First-principles data

We ran HSE03+SOC on Y2CdCu3 (#99) and found that its calculated E_gap is 0.00 eV.
When BaZrF6 (Cmme) (+1.5% biaxial strain in the (001) plane) is calculated with evGW@r2SCAN, the calculated E_gap is 11.88 eV.
In the lab, Ag2Se (P212121) shows a band gap of 0.08 eV (293 K). When silver selenide (#63) is calculated with HSE, the calculated E_gap is 0.00 eV.
We ran rev-vdW-DF2 on Ca2IrInN (#123) and found that its calculated E_gap is 0.00 eV.
As measured, unstrained PtTe (R-3m) has a band gap of 0 eV (a metal, no gap). We ran HSE06+D3(BJ) on PtTe (#166) (+1.6% (0001) biaxial strain, out-of-plane dimension fixed) and found that its calculated E_gap is 0.00 eV.
We ran r2SCANh on Ba2MgS2Br2 (#139) and found that its calculated E_gap is 3.53 eV.
We ran HSE on CuCd2GaSe4 (#121) (at the lattice parameters of CuHg2GaSe4) and found that its calculated E_gap is 1.31 eV.
We ran evGW0@r2SCAN on sodium diselenide (#160) and found that its calculated E_gap is 2.40 eV.
When CuPSe (Pmn21) is calculated with HISS, the calculated E_gap is 0.00 eV.
When Pb2SnCl6 (R-3m) is calculated with r²SCAN, the calculated E_gap is 2.47 eV.
We ran HSEsol on ordered In0.4Al0.6P0.8As0.2 (#44) and found that its calculated E_gap is 2.05 eV.
We ran r2SCAN+SOC on Au3AgZn4 (R-3m) and found that its calculated E_gap is 0.00 eV.
We ran PBEsol+DMFT on LaNiPdAs2 (#119) (under biaxial strain of +1% in the (110) plane) and found that its calculated E_gap is 0.00 eV.
When ZrCuAg (#107) is calculated with r2SCAN+SOC, the calculated E_gap is 0.00 eV.
We ran GGA-PBEsol on Zn3Si (#194) and found that its calculated E_gap is 0.00 eV.
When SrCu2Si2 (#139) is calculated with GGA-PBEsol, the calculated E_gap is 0.00 eV.